| formula | space group | system | experimental value | theory | result |
|---|---|---|---|---|---|
| Al₆PAs₅ | R3 | - | - | GGA-PBEsol | C33 150.9 GPa; C44 31.77 GPa; Poisson's ratio (Voigt–Reuss–Hill average) 0.277; Vickers hardness (empirical model) 5.884 GPa; longitudinal sound velocity vl (polycrystalline) 6.018 km/s; transverse acoustic velocity vT in polycrystalline form 3.340 km/s |
| Al₂CrNb₃C₂ | P3m1 | - | - | r²SCAN | C33 306.3 GPa; C44 148.4 GPa; Poisson's ratio (Voigt–Reuss–Hill average) 0.234; longitudinal sound velocity vl (polycrystalline) 7.490 km/s; transverse acoustic velocity vT in polycrystalline form 4.416 km/s; θD^el 609.2 K |
| Y₂As | P4/nmm | - | - | HSE | C33 183.5 GPa; C44 48.26 GPa; Poisson's ratio (Voigt–Reuss–Hill average) 0.215; longitudinal sound velocity vl (polycrystalline) 4.969 km/s; transverse acoustic velocity vT in polycrystalline form 2.995 km/s; θD^el 338.5 K |
| SrLa2TiO6 | R-3 | - | - | HSE | C33 184.2 GPa; C44 39.90 GPa; Poisson's ratio (Voigt–Reuss–Hill average) 0.293; longitudinal sound velocity vl (polycrystalline) 5.572 km/s; transverse acoustic velocity vT in polycrystalline form 3.014 km/s; θD^el 409.1 K |
| NiAu₅Sb | P4/mmm | lattice fixed to that of Au₅NiAs | - | GGA-PBEsol | C33 208.0 GPa; C44 56.21 GPa; Poisson's ratio (Voigt–Reuss–Hill average) 0.408; longitudinal sound velocity vl (polycrystalline) 3.726 km/s |
| Li | I4/mmm | - | Li (Im-3m): Poisson's ratio 0.35 (298 K, Hill average of elastic constants measured by nanoindentation), longitudinal speed of sound 5.27 km/s (polycrystal, 295 K, ultrasonic pulse-echo), transverse speed of sound 2.8 km/s; Li (phase not stated): Debye temperature 352 K (value at absolute zero) | LDA | C33 19.59 GPa; C44 10.82 GPa; Poisson's ratio (Voigt–Reuss–Hill average) 0.345; longitudinal sound velocity vl (polycrystalline) 6.008 km/s; transverse acoustic velocity vT in polycrystalline form 2.926 km/s; θD^el 367.0 K |
| SnHg₂SiP₄ | I4̄ | - | - | GGA-PBEsol | C33 101.5 GPa; C44 47.87 GPa; Poisson's ratio (Voigt–Reuss–Hill average) 0.294; longitudinal sound velocity vl (polycrystalline) 4.473 km/s; transverse acoustic velocity vT in polycrystalline form 2.416 km/s; θD^el 282.6 K |
| ZnLi₃Rh₈Ge₄ | I4/mmm | - | - | GGA-PBEsol | C33 236.4 GPa; C44 75.75 GPa; Poisson's ratio (Voigt–Reuss–Hill average) 0.286; longitudinal sound velocity vl (polycrystalline) 5.288 km/s; transverse acoustic velocity vT in polycrystalline form 2.894 km/s; θD^el 409.4 K |
| CdPd₃Mg₄ | R3̄m | - | - | GGA-PBEsol | C33 161.9 GPa; C44 27.55 GPa; Poisson's ratio (Voigt–Reuss–Hill average) 0.349; longitudinal sound velocity vl (polycrystalline) 4.400 km/s; transverse acoustic velocity vT in polycrystalline form 2.118 km/s; θD^el 278.0 K |
| Ru₂BaAsP | I4mm | - | - | HSE12s | C33 102.6 GPa; C44 34.55 GPa; Poisson's ratio (Voigt–Reuss–Hill average) 0.262; longitudinal sound velocity vl (polycrystalline) 4.727 km/s; transverse acoustic velocity vT in polycrystalline form 2.683 km/s; θD^el 325.9 K |
| Hf₆N₆TeS₂ | P3̄1m | - | - | HSE | C33 277.1 GPa; C44 94.79 GPa; Poisson's ratio (Voigt–Reuss–Hill average) 0.281; longitudinal sound velocity vl (polycrystalline) 5.321 km/s; transverse acoustic velocity vT in polycrystalline form 2.937 km/s; θD^el 395.2 K |
| Sn₂Nb₂S₇Se | P3m1 | - | - | rVV10 | C33 42.58 GPa; C44 11.48 GPa; Poisson's ratio (Voigt–Reuss–Hill average) 0.252 |
| TaSi₃CGe₃ | P3m1 | - | - | GFN1-xTB (tight binding) | C33 188.5 GPa; C44 26.51 GPa; Poisson's ratio (Voigt–Reuss–Hill average) 0.326; longitudinal sound velocity vl (polycrystalline) 5.088 km/s; transverse acoustic velocity vT in polycrystalline form 2.587 km/s; θD^el 322.4 K |
| NiCoCaSi₂ | I4̄m2 | - | - | LDA | C33 200.7 GPa; C44 89.75 GPa; Poisson's ratio (Voigt–Reuss–Hill average) 0.279; longitudinal sound velocity vl (polycrystalline) 6.554 km/s; transverse acoustic velocity vT in polycrystalline form 3.630 km/s; θD^el 497.1 K |
| AlCu₃Pt₄ | I4/mmm | - | - | GGA-PBEsol | C33 240.9 GPa; C44 108.0 GPa; Poisson's ratio (Voigt–Reuss–Hill average) 0.351; longitudinal sound velocity vl (polycrystalline) 4.560 km/s; transverse acoustic velocity vT in polycrystalline form 2.183 km/s; θD^el 307.6 K |
| Ru3Cu2 | R-3m | - | - | GGA-PBEsol | C33 412.8 GPa; C44 89.77 GPa; Poisson's ratio (Voigt–Reuss–Hill average) 0.311; longitudinal sound velocity vl (polycrystalline) 5.943 km/s; transverse acoustic velocity vT in polycrystalline form 3.110 km/s; θD^el 442.4 K |
| ZnHg₂BeTe₄ | P4̄m2 | - | - | HSE | C33 68.00 GPa; C44 28.52 GPa; Poisson's ratio (Voigt–Reuss–Hill average) 0.301; longitudinal sound velocity vl (polycrystalline) 3.333 km/s; transverse acoustic velocity vT in polycrystalline form 1.779 km/s; θD^el 190.1 K |
| PtPdLaGe₂ | I4̄m2 | lattice fixed to that of CaPdPtGe₂ | - | GGA-PBEsol | C33 211.7 GPa; C44 57.64 GPa; Poisson's ratio (Voigt–Reuss–Hill average) 0.370; longitudinal sound velocity vl (polycrystalline) 4.277 km/s; transverse acoustic velocity vT in polycrystalline form 1.944 km/s; θD^el 246.9 K |
| CuAg₆ | R3̄ | - | - | r²SCAN | C33 170.8 GPa; C44 24.86 GPa; Poisson's ratio (Voigt–Reuss–Hill average) 0.382; longitudinal sound velocity vl (polycrystalline) 3.785 km/s; transverse acoustic velocity vT in polycrystalline form 1.657 km/s; θD^el 218.8 K |
| Sn₄AgAu₁₅ | P4/mmm | - | - | GGA-PBEsol | C33 138.3 GPa; C44 3.87 GPa; Poisson's ratio (Voigt–Reuss–Hill average) 0.481; longitudinal sound velocity vl (polycrystalline) 2.934 km/s; transverse acoustic velocity vT in polycrystalline form 0.561 km/s; θD^el 72.67 K |
| CaRbSbI₆ | P312 | - | - | HSE | C33 7.31 GPa; C44 3.57 GPa; Poisson's ratio (Voigt–Reuss–Hill average) 0.321; longitudinal sound velocity vl (polycrystalline) 1.865 km/s; transverse acoustic velocity vT in polycrystalline form 0.958 km/s; θD^el 86.82 K |
| MgBaO₂ | P4/mmm | - | - | r²SCAN | C33 174.6 GPa; C44 52.84 GPa; Poisson's ratio (Voigt–Reuss–Hill average) 0.271; longitudinal sound velocity vl (polycrystalline) 5.783 km/s; transverse acoustic velocity vT in polycrystalline form 3.244 km/s; θD^el 420.4 K |
| CoNiPt2 | P-6m2 | - | - | r²SCAN | C33 358.3 GPa; C44 68.49 GPa; maximum spin magnetic moment on a single atom 2.147 Bohr magnetons; Poisson's ratio (Voigt–Reuss–Hill average) 0.337; longitudinal sound velocity vl (polycrystalline) 4.650 km/s; transverse acoustic velocity vT in polycrystalline form 2.303 km/s |
| Cu₃Pd₅ | P4/mmm | lattice fixed to that of Au₅Cu₃ | - | GGA-PBEsol | C33 119.0 GPa; C44 61.94 GPa; Poisson's ratio (Voigt–Reuss–Hill average) 0.338; longitudinal sound velocity vl (polycrystalline) 3.891 km/s; transverse acoustic velocity vT in polycrystalline form 1.924 km/s; θD^el 261.2 K |
| Bi₂HgHf₆ | P6̄2m | - | - | GGA-PBEsol | C33 148.7 GPa; C44 60.23 GPa; Poisson's ratio (Voigt–Reuss–Hill average) 0.320; longitudinal sound velocity vl (polycrystalline) 3.615 km/s; transverse acoustic velocity vT in polycrystalline form 1.859 km/s; θD^el 220.8 K |
| Sr₂Ra₂SiGe | P4̄m2 | lattice fixed to that of Ba₂Sr₂SiGe | - | r²SCAN | C33 58.41 GPa; C44 7.39 GPa; Poisson's ratio (Voigt–Reuss–Hill average) 0.316; longitudinal sound velocity vl (polycrystalline) 2.977 km/s; transverse acoustic velocity vT in polycrystalline form 1.543 km/s; θD^el 150.0 K |
| Zn₅RuSc | P4/mmm | - | - | GGA-PBEsol | C33 116.8 GPa; C44 34.26 GPa; Poisson's ratio (Voigt–Reuss–Hill average) 0.370; longitudinal sound velocity vl (polycrystalline) 4.393 km/s; transverse acoustic velocity vT in polycrystalline form 1.992 km/s; θD^el 263.8 K |
| Mg₂Pb₄Se₅Te | P3̄m1 | lattice fixed to that of Pb₄Cd₂Se₅Te | - | r²SCAN | C33 80.60 GPa; C44 35.15 GPa; Poisson's ratio (Voigt–Reuss–Hill average) 0.265; longitudinal sound velocity vl (polycrystalline) 3.490 km/s; transverse acoustic velocity vT in polycrystalline form 1.972 km/s; θD^el 214.9 K |
| Co₆TiGe₆ | P6/mmm | - | - | GGA-PBEsol | C33 430.7 GPa; C44 101.4 GPa; Poisson's ratio (Voigt–Reuss–Hill average) 0.258; longitudinal sound velocity vl (polycrystalline) 6.330 km/s; transverse acoustic velocity vT in polycrystalline form 3.616 km/s; θD^el 515.9 K |
| InRbS₂ | R3̄m | - | - | WC | C33 83.89 GPa; C44 25.65 GPa; Poisson's ratio (Voigt–Reuss–Hill average) 0.280; longitudinal sound velocity vl (polycrystalline) 4.265 km/s; transverse acoustic velocity vT in polycrystalline form 2.359 km/s; θD^el 267.1 K |
| In₈CoY₂ | P4/mmm | lattice fixed to that of Sc₂CoIn₈ | - | GGA-PBEsol | C33 156.9 GPa; C44 44.13 GPa; Poisson's ratio (Voigt–Reuss–Hill average) 0.286; longitudinal sound velocity vl (polycrystalline) 4.327 km/s; transverse acoustic velocity vT in polycrystalline form 2.370 km/s; θD^el 284.9 K |
| Al₃Ir₃Si | R3̄m | lattice fixed to that of Co₃Al₃Si | - | r²SCAN | C33 667.7 GPa; C44 148.1 GPa; Poisson's ratio (Voigt–Reuss–Hill average) 0.330; longitudinal sound velocity vl (polycrystalline) 6.985 km/s; transverse acoustic velocity vT in polycrystalline form 3.515 km/s; θD^el 507.1 K |